cubic LaO3Ti by DFT-PBEsol -> mean atomic volume 11.9 Å³/atom [observed: volume = 12.05 Å³/atom (diffraction)]
CMg2 (space group Fm-3m), biaxially strained by -0.75% in the (001) plane by DFT-r2SCAN -> mean atomic volume 13.0 Å³/atom
Au2O3Si (space group P2_1/m) by GAM -> direction-averaged hole mass mh (harmonic mean) 1.485 mₑ
PdPt2Ni8 (space group C2/m) by EAM (force field) -> lowest q = 0 optical phonon frequency ν_opt (minus sign if imaginary) 92.16 cm-1